{"formula": "K2BiNbO6", "sg": "#225", "case": "in the unit cell of K2TaNbO6", "xc": "PBE", "mean nearest-neighbour (NN) spacing [angstrom]": 2.146, "mean Bi-site bond distance (CN = 6) [angstrom]": 2.070}
{"formula": "Li2TaOsS6", "sg": "#146", "xc": "MACE-MPA-0 (machine-learned potential)", "remark": "without LO-TO splitting", "highest optical phonon frequency at Γ [cm-1]": 427}
{"formula": "HfTi7Si8", "sg": "Pmmm", "xc": "PBEsol", "volume [Å^3/atom]": 14.5}
{"formula": "FeSi-type chromium monosilicide", "xc": "PBEsol", "cell parameter a [angstrom]": 4.548, "mass per unit volume [g cm⁻³]": 5.656, "mean nearest-neighbour (NN) spacing [angstrom]": 2.286, "minimum first-shell coordination distance d_min of Si [angstrom]": 2.286, "distance from Si to its farthest first-shell neighbor [angstrom]": 2.807, "expt.": "a = 4.629 Å (B20 (FeSi type), X-ray diffraction), density 5.38 g/cm³ (B20)"}
{"formula": "Ta3C2Si", "sg": "#194", "xc": "PET-OMAD-S (machine-learned potential)", "incompressibility [GPa]": 237}
{"formula": "Fe2CoPt2Ni3", "sg": "#25", "xc": "PBE", "remark": "doubtful: it includes the strain energy of another functional's geometry", "E_f [eV per atom]": -0.13}
{"formula": "W3GeSi5", "sg": "#8", "xc": "PET-OMAD-S (machine-learned potential)", "remark": "without LO-TO splitting", "highest optical phonon frequency at Γ [cm-1]": 411}
{"formula": "2H-silver indium oxide", "sg": "#194", "xc": "PBEsol", "remark": "without LO-TO splitting", "highest optical phonon frequency at Γ [cm-1]": 640, "expt.": "AgInO2 (3-layer polytype, R-3m): highest zone-centre phonon 614 cm⁻¹ (powder, Raman)"}
{"formula": "MnNiP2", "sg": "#164", "xc": "PBE", "volume [Å^3/atom]": 12.7}
{"formula": "MgCd3Zn2Te6", "sg": "#156", "case": "biaxial ε∥ = -1%, (0001) plane", "xc": "PBEsol", "strain energy Es [meV/atom]": 1.648, "average of the two in-plane principal stresses (tension taken as positive) [GPa]": -0.759}
{"formula": "FeCo2Pt", "sg": "#25", "xc": "LDA", "net magnetic moment μ [μ_B/atom]": 1.52}
{"formula": "Zr2Ta3N5", "sg": "R-3m", "xc": "optB88-vdW", "remark": "doubtful: it includes the strain energy of another functional's geometry", "E_f [eV per atom]": -1.54}
{"formula": "ordered Na0.25Li0.75H", "sg": "#47", "case": "+1.5% (100) biaxial strain, out-of-plane dimension fixed", "xc": "PBEsol", "effective mass of electrons [m_e]": 0.36}
{"formula": "ordered PbS0.5Se0.5", "sg": "#166", "xc": "PBE", "cell parameter a [angstrom]": 4.316, "cell parameter along the c axis [angstrom]": 21.14, "mass per unit volume [g cm⁻³]": 7.675, "mean nearest-neighbour (NN) spacing [angstrom]": 3.033, "minimum first-shell coordination distance d_min of Pb [angstrom]": 3.014, "distance from Pb to its farthest first-shell neighbor [angstrom]": 3.091}
{"formula": "ordered CdSe0.5Te0.5", "sg": "#160", "case": "biaxial ε∥ = +3%, (0001) plane", "xc": "bond-order (force field)", "volume [Å^3/atom]": 31.8}
{"formula": "CuPt-ordered GaP0.5As0.5", "case": "biaxial ε∥ = +2.25%, (0001) plane", "xc": "PBE", "remark": "without LO-TO splitting", "highest optical phonon frequency at Γ [cm-1]": 332}